Simulation summary

When CaPdF5 [C2/c] is calculated with HSE06 (remark: doubtful: a missing or small moment may come from starting with too little spin, or none), the calculated maximum gap around the Fermi energy is 3.254 eV and the calculated electronic gap between occupied and empty levels is 0.000 eV.

Measurements on SrSnO3 (perovskite, Pnma) find an optical gap of 4.06 eV. We ran HSE06 on strontium tin oxide [Imma] and found that its calculated maximum gap around the Fermi energy is 3.486 eV and its calculated electronic gap between occupied and empty levels is 3.486 eV.

Experiment gives CdSe (P63mc) a band gap of 1.8 eV (295 K). We ran HSE06 on wurtzite cadmium(II) selenide and found that its calculated maximum gap around the Fermi energy is 1.645 eV and its calculated electronic gap between occupied and empty levels is 1.645 eV.

Experimentally, AgInTe2 (I-42d) has a band gap of 0.96 eV. We ran SOGGA11 on AgInTe2 [I-42d] and found that its calculated maximum gap around the Fermi energy is 0.989 eV and its calculated electronic gap between occupied and empty levels is 0.989 eV.

We ran HSE06 on a Sb-on-Pb substitution (SbPb) (site 5 of 5) in Pb$_5$Sn$_2$Se$_2$Te$_5$ [Cm] (1 out of 15) and found that its calculated maximum gap around the Fermi energy is 0.647 eV and its calculated electronic gap between occupied and empty levels is 0.000 eV.

We ran HSE06 on a neutral S vacancy defect (VS) (next to 2 Cd and 2 Hg) in CdHg$_2$S$_3$ [I-4m2] (cell size N$_{atoms}$ = 30) and found that its calculated maximum gap around the Fermi energy is 1.605 eV and its calculated electronic gap between occupied and empty levels is 1.605 eV.

We ran B3LYP on Ba$_2$CuSi$_2$O$_7$ [P-42$_1$m] (remark: doubtful) and found that its calculated maximum gap around the Fermi energy is 3.399 eV.

When wolframite-type indium orthovanadate is calculated with r2SCANh, the calculated maximum gap around the Fermi energy is 2.789 eV and the calculated electronic gap between occupied and empty levels is 2.789 eV.

When an Ag-on-Ca substitution (AgCa) (4-fold site) in Ca$_2$LaTaO$_6$ [Pc] (1 out of 8) is calculated with RS-DDH, the calculated maximum gap around the Fermi energy is 3.553 eV, the calculated electronic gap between occupied and empty levels is 2.601 eV, the total magnetic moment per cell is 1 μB and the largest on-site spin moment is 0.431 μB.

We ran HSE06 on Hg substituting for Cd (site 1 of 3) in Cd6S5Se [P-4m2] (1 in 12) and found that its calculated maximum gap around the Fermi energy is 1.780 eV and its calculated electronic gap between occupied and empty levels is 1.780 eV.

We ran r²SCAN on an As-on-Se substitution (AsSe) (site 6 of 7) in W$_3$MoSSe$_7$ [Pm] (1 out of 14) and found that its calculated maximum gap around the Fermi energy is 0.939 eV and its calculated electronic gap between occupied and empty levels is 0.000 eV.

Experimentally, undoped ZnSe (wurtzite, P63mc) has a band gap of 2.8 eV (300 K, direct). We ran r2SCAN+rVV10 on B substituting for Zn in wurtzite ZnSe (1 in 18) and found that its calculated maximum gap around the Fermi energy is 1.807 eV and its calculated electronic gap between occupied and empty levels is 0.000 eV.

We ran r2SCAN+rVV10 on a neutral Se vacancy in Zn4S2SeTe [P-4m2] (32-atom cell) and found that its calculated maximum gap around the Fermi energy is 1.720 eV and its calculated electronic gap between occupied and empty levels is 1.720 eV.

When ZnTiN2 [I-42d] is calculated with SCAN+rVV10, the calculated maximum gap around the Fermi energy is 2.031 eV and the calculated electronic gap between occupied and empty levels is 2.031 eV.

We ran HSE06 on neutral antisite Ga on the In sublattice (GaIn) (site 1 of 2) in In$_2$Ga$_3$BAs$_6$ [Pmm2] (cell size N$_{atoms}$ = 24) and found that its calculated maximum gap around the Fermi energy is 0.794 eV and its calculated electronic gap between occupied and empty levels is 0.794 eV.

We ran HSE06 on Be substituting for Mg in MgHgZn4Te6 [P3m1] (1 in 4) and found that its calculated maximum gap around the Fermi energy is 1.415 eV and its calculated electronic gap between occupied and empty levels is 1.415 eV.

When Sc$_{13}$Cu$_{12}$BO$_{26}$ [R-3] is calculated with HSE06, the calculated maximum gap around the Fermi energy is 3.469 eV and the calculated electronic gap between occupied and empty levels is 0.000 eV.

When a neutral O vacancy in SrMnTeO6 [P312] (27-atom cell) is calculated with DD-r2SCANH, the calculated maximum gap around the Fermi energy is 2.142 eV, the calculated electronic gap between occupied and empty levels is 2.142 eV, the total magnetic moment per cell is 9 μB and the largest on-site spin moment is 2.964 μB.

When a neutral Zn vacancy in Hg3ZnS2Se2 [Cmm2] (32-atom cell) is calculated with r²SCAN, the calculated maximum gap around the Fermi energy is 0.388 eV and the calculated electronic gap between occupied and empty levels is 0.000 eV.

Experiment gives undoped BeO (P63mc) a band gap of 10.6 eV. We ran EV93 on a Pt-on-Be substitution (PtBe) in beryllium monoxide [P4$_2$/mnm] (Pt doping level: 3.12%) and found that its calculated maximum gap around the Fermi energy is 2.755 eV and its calculated electronic gap between occupied and empty levels is 0.793 eV.

As measured, undoped Hg2GeSe4 (low-temperature tetragonal, I-4) has a band gap of 1.17 eV. We ran HSE06 on Li substituting for Hg (site 2 of 2) in Hg2GeSe4 [I-4] (1 in 10) and found that its calculated maximum gap around the Fermi energy is 1.388 eV and its calculated electronic gap between occupied and empty levels is 0.000 eV.

In the lab, Na2GeSe3 (P21/c) shows a band gap of 2.6 eV (absorption edge in optical transmission). When Na$_2$GeSe$_3$ [P2$_1$/c] is calculated with HISS, the calculated maximum gap around the Fermi energy is 3.161 eV and the calculated electronic gap between occupied and empty levels is 3.161 eV.

When Hf$_2$Zr$_2$SSe$_7$ [P3m1] is calculated with r2SCAN+D3(BJ), the calculated maximum gap around the Fermi energy is 0.683 eV and the calculated electronic gap between occupied and empty levels is 0.683 eV.

When GaBP$_2$ [P-4m2] is calculated with HSE06, the calculated maximum gap around the Fermi energy is 1.210 eV and the calculated electronic gap between occupied and empty levels is 1.210 eV.